Computed values

As measured, CsPb2Br5 (I4/mcm) has a bulk modulus of 11.5 GPa (tetragonal layered, high-pressure diffraction). We ran HSE06, Reuss's bound, as under hydrostatic pressure on tetragonal CsPb2Br5 [I4/mcm] and found that its bulk modulus B is 10 GPa.
As measured, Tm (P63/mmc) has a shear modulus of 30.4 GPa, a Young's modulus of 74 GPa (CRC handbook value), a Poisson's ratio of 0.217 (hcp), a C11 of 92.5 GPa (ultrasonic velocities at room temperature) and a C12 of 33.5 GPa (ultrasonic velocities at room temperature). We ran BEEF-vdW on hcp thulium [P6_3/mmc] and found that its isotropic shear modulus is 31.1 GPa, its Young's modulus (isotropic average) is 76.7 GPa, its isotropic Poisson's ratio is 0.232, its C11 is 90.1 GPa, its C12 is 29.4 GPa and its C13 is 23.9 GPa.
Experimentally, Ba3NiTa2O9 (P-3m1) has a volume of 13.53 Å³/atom (diffraction). We ran hybrid DFT (HSE06) on barium nickel tantalate [P-3m1] and found that its mean atomic volume is 13.5 Å^3/atom.
As measured, AgSbO3 (Fd-3m) has an optical gap of 2.3 eV (at room temperature, by spectroscopic ellipsometry, on a polished pressed pellet). When cubic pyrochlore silver antimonate (on the r2SCAN structure) is calculated with PBE0, the calculated bandgap is 2.83 eV.
Measurements on SrCl2 (Fm-3m) find a zone-centre LO phonon of 243 cm⁻¹ (fluorite). When cubic strontium chloride is calculated with BLYP, the highest vibrational frequency at Γ including longitudinal-transverse optical splitting is 210 1/cm and the Γ-point LO phonon wavenumber is 210 1/cm.
Measurements on TlSbS2 (P-1) find an electronic permittivity of 10.732 (300 K, refractive index dispersion). When weissbergite (TlSbS2) [P-1] (on the r2SCAN+D4 structure) is calculated with DFT (r2SCAN), the high-frequency dielectric constant is 8.54.
We ran rVV10 on L12 Fe3Pt [Pm-3m] and found that its formation energy per atom is -0.02 eV per atom.
We ran DFT (r2SCAN) on CsGdHgSe3 [Cmcm] and found that its net spin moment is 1.17 μB per atom.